PBE+D3(BJ) run on 2H-elemental silver, neutral B interstitial, -0.75% biaxial strain in the (0001) plane, 36-atom supercell finished: average DOS within approximately ±0.4 eV of the Fermi level = 0.278 states/eV per atom
PET-MAD-S 1.6 (machine-learned potential) run on TaNb₂CN₂ (Imm2), (010) face, t_film = 6.6 Å finished: surface energy = 1.39 J/m²
DFT-PBE run on HfZr₂Ni₃Al₃ (Amm2), (010) face, t_film = 11.9 Å finished: average DOS within approximately ±0.2 eV of the Fermi level = 0.695 states/eV per atom
r2SCAN+D4 run on In3Ga3As5Sb (P3m1), neutral As vacancy (site 2 of 5), 48-atom cell, from the pure elements (remark: doubtful: it includes the strain energy of another functional's geometry) finished: energy of formation = 3.22 eV
DFT-PBEsol run on ordered In₀.₅Ga₀.₅N (Pmc2₁) finished: formation energy = -0.30 eV per atom
RPBE run on polar orthorhombic zirconium oxide, (100) face, t_film = 8.0 Å (remark: doubtful: the cells may differ in a second way, such as a distortion that only some of them made, so their differences needn't come from the stated change) finished: electron affinity (EA) = 3.11 eV [lab value: ZrO2 (phase not stated): electron affinity 2.07 eV]
DFT-PBEsol run on HfWO₅ (Pmma), neutral O self-interstitial, 28-atom supercell, elemental reference states (remark: doubtful: it includes the strain energy of another functional's geometry) finished: energy of formation = 0.64 eV
HSEsol run on BN (P-6m2), sheet, 3 layers finished: calculated energy gap = 5.67 eV [lab value: BN (P-6m2): optical gap 5.83 eV (film, 1 layer, UV-vis absorption)]
PET-OMat-S (machine-learned potential) run on rhombohedral potassium niobium oxide (R3m), Ir-on-Nb substitution, sublattice concentration 1/9 finished: substitution energy = 7.58 eV
SevenNet-l3i5 (machine-learned potential) run on Pb₃Ti₂SnO₉ (Cmm2), neutral missing O atom (next to 2 Ti), 30-atom supercell, elemental reference states finished: energy of formation = 4.70 eV
MACE-MPA-0 (machine-learned potential) run on Hf2ZrC3 (Immm), (001) surface, 14.6 Å film finished: surface energy = 3.28 J/m²
r2SCAN+rVV10 run on SiSSe (P3m1), 2D slab, 2 layers thick finished: direction-averaged hole mass mh (harmonic mean) = 0.401 mₑ
WC run on Ni (nickel), (111) face, t_film = 12.2 Å (remark: doubtful: it includes the strain energy of another functional's geometry) finished: surface energy = 2.27 J/m² [lab value: Ni (Fm-3m): mean surface energy 1.94 J/m² (at melting point, in vacuum, zero creep)]
DFT-PBEsol run on CaPbMo₂O₈ (I4̄), neutral missing O atom (site 2 of 2), 24-atom supercell, elemental reference states finished: energy of formation = 4.94 eV
HSE06@PBE run on 4H-tin(IV) sulfide, 2D slab, 4 layers thick finished: calculated smallest valence-to-conduction band gap at the same k-point = 2.318 eV [lab value: bulk SnS2 (CdI2 type (C6), P-3m1): smallest direct gap 2.88 eV (direct transition, optical absorption)]
DFT (LDA) run on ilmenite-type MgSnO3 (R-3), (11-20) surface, 5.3 Å film finished: ionisation energy = 7.17 eV
DFT-r2SCAN run on TaNbAs4 (Cm) finished: calculated energy gap = 0.00 eV
DFT-PBE run on MgCu₂ (Fd3̄m) finished: average DOS within approximately ±0.4 eV of the Fermi level = 0.380 states/eV per atom
PET-OMat-S (machine-learned potential) run on ordered Ge₁.₅Si₁.₅N₄ (Imm2), neutral antisite Ge on the Si sublattice (6-fold site), 28-atom supercell, elemental reference states finished: energy of formation = 2.58 eV
DFT-PBEsol run on Mg3S2Se (I-4m2), neutral Mg interstitial, 30-atom cell finished: largest atomic shift in the host crystal = 0.465 Å
DFT-PBEsol run on ordered Cd₀.₅Zn₀.₅O (P3m1), Ag-on-Cd substitution, sublattice concentration 1/9 finished: total magnetic moment per cell = 1.074 Bohr magnetons, maximum spin magnetic moment on a single atom = 0.278 Bohr magnetons
DFT-r2SCAN run on ordered CdSe₀.₅S₀.₅ (P4̄m2) finished: volume per atom = 27.1 Å³/atom
MACE-MPA-0 (machine-learned potential) run on SnGe2Si2 (Cm) finished: Hill shear modulus = 31.86 GPa, VRH Young's modulus = 82.45 GPa, ν_VRH = 0.294, Vickers hardness predicted by an empirical model = 4.811 GPa, longitudinal wave speed cL in a polycrystal = 4.965 km/s, transverse acoustic velocity vT in polycrystalline form = 2.683 km/s
DFT-PBEsol run on ordered Ga₀.₂₅Al₀.₇₅N (P3m1), (112̄0) face, t_film = 7.8 Å finished: ionisation energy = 5.71 eV
DFT-PBE run on RuIr (R3̄m), (112̄0) face, t_film = 9.4 Å (remark: doubtful: it includes the strain energy of another functional's geometry) finished: surface energy = 2.94 J/m²
DFT (LDA) run on InPdAu3Sn3 (Pm), Sb substituting for Sn (next to 3 Au, 2 Pd and 2 Sn), 16.7% Sb finished: average DOS within approximately ±0.4 eV of the Fermi level = 0.377 states/eV per atom
DFT-PBEsol run on ordered InBr₀.₅I₀.₅ (C2/m) finished: volume per atom = 32.6 Å³/atom
PW91 run on CdZnS2 (P63mc), (10-10) surface, 10.4 Å film finished: calculated energy gap = 1.21 eV
DFT-PBE run on Co₃Tc (Pm3̄m) finished: bulk modulus B0 = 253 GPa
PET-OMAD-S (machine-learned potential) run on IrPtSi₂ (P2₁/m) finished: volume per atom = 14.5 Å³/atom
PET-OMat-S (machine-learned potential) run on LaScH₄ (R3̄m) finished: bulk modulus B0 = 69 GPa
DFT-PBE run on NbMo₃S₈ (Pmm2), neutral antisite Nb on the Mo sublattice (site 2 of 3), 24-atom supercell, elemental reference states (remark: doubtful: it includes the strain energy of another functional's geometry) finished: energy of formation = -0.49 eV